{"compound": "V2MoTe6", "space_group": "C2/m", "system": "-0.75% uniaxial strain along [010]", "method": "HISS", "computed band-gap energy [eV]": 0.00}
{"compound": "Mg2ScPt3", "space_group": "P4/mmm, #123", "method": "DFT (LDA)", "computed band-gap energy [eV]": 0.00}
{"compound": "CGe2Si5", "space_group": "I-42m, #121", "method": "PBEsol+D3(BJ)", "remark": "doubtful: the gap is so narrow that the bands may be crossed or inverted", "computed band-gap energy [eV]": 0.09}
{"compound": "Mg2W3O8", "space_group": "P63mc, #186", "method": "HISS", "remark": "doubtful: the cells may differ in a second way, such as a distortion that only some of them made, so their differences needn't come from the stated change", "computed band-gap energy [eV]": 2.60}
{"compound": "Mo4S3Se3Te2", "space_group": "P3m1, #156", "method": "r2SCAN+rVV10", "computed band-gap energy [eV]": 0.00}
{"compound": "Zr4Ga2CN", "space_group": "P-3m1, #164", "method": "DFT-HSE06", "computed band-gap energy [eV]": 0.00}
{"compound": "lithium nitride", "space_group": "Pm-3m, #221", "system": "+2% uniaxial strain along [001], other dimensions held", "method": "BEEF-vdW", "computed band-gap energy [eV]": 0.94, "measured": "unstrained Li3N (hexagonal alpha-Li3N, P6/mmm): band gap = 2.18 eV (single crystal, optical measurement)"}
{"compound": "PbBiO2F", "space_group": "P21/m, #11", "system": "-0.75% uniaxial strain along [001]", "method": "DFT-HSE06", "computed band-gap energy [eV]": 3.26}
{"compound": "Rb2InBiI6", "space_group": "R3, #146", "system": "at 3 GPa", "method": "DFT-HSE06", "computed band-gap energy [eV]": 1.29}
{"compound": "HgInBr", "space_group": "F-43m, #216", "system": "on the lattice of HgInI", "method": "DFT-PBEsol", "computed band-gap energy [eV]": 1.02}
{"compound": "Mo2PdSi3", "space_group": "Amm2, #38", "method": "DFT-HSE06", "computed band-gap energy [eV]": 0.00}
{"compound": "Na2MgZrSe4", "space_group": "P2/m, #10", "method": "DFT-PBEsol", "computed band-gap energy [eV]": 0.63}
{"compound": "strontium oxide", "space_group": "P42/mnm, #136", "method": "DFT-HSE06", "computed band-gap energy [eV]": 3.63, "measured": "SrO (Fm-3m): band gap = 5.8 eV"}
{"compound": "Pb3GeO4", "space_group": "I4mm, #107", "method": "DFT-PBEsol", "remark": "doubtful: it relaxed to a cell whose proportions differ from the given one's by over 8%", "computed band-gap energy [eV]": 0.90}
{"compound": "Zn2C", "space_group": "P63/mmc, #194", "method": "HISS", "computed band-gap energy [eV]": 0.00}
{"compound": "MgCdSSe", "space_group": "Pmm2, #25", "method": "DD-RSH-CAM", "computed band-gap energy [eV]": 3.12}
{"compound": "LaNaSeTe", "space_group": "R-3m, #166", "method": "DFT-HSE06", "computed band-gap energy [eV]": 2.93}
{"compound": "tetragonal lanthanum vanadate", "space_group": "I41/amd, #141", "system": "+1% uniaxial strain along [001]", "method": "SCAN0", "computed band-gap energy [eV]": 5.53, "measured": "LaVO4 (P21/c): optical gap = 3.4 eV (roughly, from a Tauc plot that assumes an indirect gap, at room temperature, by diffuse reflectance, on a polycrystal)"}
{"compound": "Y2ZnAl3", "space_group": "P3m1, #156", "method": "HSEsol+SOC", "computed band-gap energy [eV]": 0.00}
{"compound": "CaMgTl2I6", "space_group": "Pm, #6", "method": "HISS", "computed band-gap energy [eV]": 3.77}
{"compound": "BaSr2MgSi2O8", "space_group": "P-3m1, #164", "system": "on the lattice of BaCa2MgSi2O8", "method": "DFT-HSE06", "computed band-gap energy [eV]": 7.05}
{"compound": "ZrRuI6", "space_group": "P31m, #157", "method": "DFT-HSE06", "computed band-gap energy [eV]": 2.34}
{"compound": "BeGeN2", "space_group": "I-42d", "system": "-0.8% biaxial strain in the (100) plane", "method": "DFT (LDA)", "computed band-gap energy [eV]": 3.04, "measured": "unstrained BeGeN2 (Pmc21): band gap = 4.9 eV (powder, diffuse reflectance)"}
{"compound": "ZnAsI", "space_group": "Cmcm, #63", "method": "HSE06+D3(BJ)", "computed band-gap energy [eV]": 0.56}
{"compound": "orthorhombic Sb2Se3", "space_group": "Pnma", "method": "DFT-HSE06", "computed band-gap energy [eV]": 1.39, "measured": "band gap = 1.2 eV (orthorhombic, 0 K, approximate)"}
{"compound": "V3W5", "space_group": "P4/mmm, #123", "method": "DFT-PBEsol", "computed band-gap energy [eV]": 0.00}
{"compound": "BaMgBO3F", "space_group": "P-6, #174", "method": "DFT (LDA)", "computed band-gap energy [eV]": 4.27}
{"compound": "Zr6SnSi", "space_group": "Pm-3, #200", "method": "DFT-HSE06", "computed band-gap energy [eV]": 0.00}
{"compound": "CsAuTe3", "space_group": "C2/c, #15", "method": "vdW-DF-cx", "computed band-gap energy [eV]": 0.77}
{"compound": "potassium sodium niobate", "space_group": "Pm, #6", "system": "-0.75% biaxial strain in the (001) plane", "method": "DFT-HSE06", "computed band-gap energy [eV]": 3.47}
{"compound": "CsZnP", "space_group": "P63/mmc, #194", "method": "DFT-HSE06", "computed band-gap energy [eV]": 1.18}
{"compound": "In2GeBr2I2", "space_group": "C2/m, #12", "system": "on the lattice of In2SnBr2I2", "method": "DFT-HSE06", "computed band-gap energy [eV]": 1.80}